First-principles data

* Ta<sub>2</sub>Cu<sub>3</sub> (space group #139): EAM (force field) volume 13.7 Å³/atom
* C<sub>5</sub>H<sub>5</sub>Cl<sub>3</sub>Zr (space group #11), under an applied pressure of 1.5 GPa: r²SCAN+D3(BJ) volume 13.4 Å³/atom
* ordered Cd<sub>0.4</sub>Zn<sub>0.6</sub>Se (space group #119), biaxially strained by +3.6% in the (001) plane: SevenNet-0 (machine-learned potential) volume 26.6 Å³/atom
* CaCd<sub>3</sub>Se<sub>2</sub>Te<sub>2</sub> (space group #156): WC volume 32.7 Å³/atom
* Cs3AuGe4 (space group Pmmn), -1.5% uniaxial strain along [010]: PET-OMAD-S (machine-learned potential) volume 34.7 Å³/atom [measured: unstrained Cs3AuGe4 (Pmmn): volume 35.69 Å³/atom (diffraction)]
* Co2Sn3Pb (space group Pn-3m): PBEsol volume 19.8 Å³/atom
* ZrCo<sub>2</sub>Sb (space group #194): r2SCAN volume 15.5 Å³/atom
* KMgBiI<sub>6</sub> (space group #149): PET-OMAD-S (machine-learned potential) volume 42.7 Å³/atom
* C<sub>4</sub>Cl<sub>6</sub>Ge<sub>2</sub>O<sub>4</sub>Ru (space group #14), under an applied pressure of 3 GPa: HSE06+D3 volume 18.9 Å³/atom [measured: C4Cl6Ge2O4Ru (P21/c) at ambient pressure: volume 22.58 Å³/atom (diffraction)]
* PbMgS<sub>2</sub> (space group #166), under an applied pressure of 1.5 GPa: r2SCAN volume 21.5 Å³/atom
* V<sub>8</sub>O<sub>15</sub> (space group #2), uniaxial [010] strain of +2.25%: PBEsol volume 9.9 Å³/atom [measured: unstrained V8O15 (P-1): volume 9.90 Å³/atom (diffraction)]
* uzonite (As<sub>4</sub>S<sub>5</sub>): rev-vdW-DF2 volume 24.6 Å³/atom [measured: volume 25.17 Å³/atom (diffraction)]
* AgGaSTe (space group Ima2), at 4.5 GPa: HSE06 (remark: doubtful: two programs disagree under PBEsol) volume 22.0 Å³/atom
* C<sub>6</sub>H<sub>4</sub>Te<sub>4</sub> (space group #14): HSE06+D3 volume 19.0 Å³/atom
* HgIrF<sub>6</sub> (space group #148): r²SCAN+D3(BJ) volume 14.0 Å³/atom
* HfNbSiGe (space group P21/m): PET-OMat-S (machine-learned potential) volume 17.0 Å³/atom
* Zr<sub>2</sub>SiC (space group #194): PBEsol volume 15.8 Å³/atom
* Br<sub>3</sub>F (space group #36), under an applied pressure of 4 GPa: HSE06+D3 volume 23.4 Å³/atom
* RbYIn<sub>2</sub>Br<sub>6</sub> (space group #146), biaxially strained by -1.6% in the (10-10) plane: r2SCAN volume 39.1 Å³/atom
* LaCr<sub>2</sub>Si<sub>2</sub> (space group #139), uniaxial [110] strain of -0.8%: PBEsol volume 17.2 Å³/atom
* Pt3CuGe6 (space group R-3m), +2% uniaxial strain along [0001]: PBEsol volume 17.5 Å³/atom
* CaScSb2 (space group I4/mmm), +2.4% biaxial strain in the (001) plane: r2SCAN volume 29.6 Å³/atom
* orthorhombic perovskite CaVO<sub>3</sub>: PBEsol volume 10.4 Å³/atom
* Al<sub>3</sub>SbAs<sub>2</sub> (space group #164), P3m1 site ordering, fraction of unlike pairs = 17%: r2SCAN volume 20.0 Å³/atom
* NbIr<sub>4</sub>Al (space group #216): LDA volume 15.6 Å³/atom
* SrCoPdO6 (space group P312): r2SCAN volume 13.1 Å³/atom
* oxyvanite (V<sub>3</sub>O<sub>5</sub>), under an applied pressure of 2.5 GPa: PET-OMat-S (machine-learned potential) volume 10.7 Å³/atom [measured: V3O5 (C2/c) at ambient pressure: volume 10.17 Å³/atom (diffraction)]
* Zn<sub>2</sub>SnGeAs<sub>4</sub> (space group #5): PBEsol volume 23.8 Å³/atom
* SrAu<sub>3</sub>Ge (space group #129): PBEsol volume 21.5 Å³/atom [measured: volume 21.61 Å³/atom (173 K, diffraction)]
* CdZr<sub>3</sub>O (space group #63): HSE06 volume 18.1 Å³/atom
* CaZn<sub>2</sub>O<sub>3</sub> (space group #71), under an applied pressure of 5 GPa: HSE06 volume 11.2 Å³/atom
* SrIn<sub>2</sub>S<sub>4</sub> (space group #97): PET-MAD-S 1.6 (machine-learned potential) volume 26.2 Å³/atom [measured: SrIn2S4 (Fddd): volume 25.66 Å³/atom (diffraction)]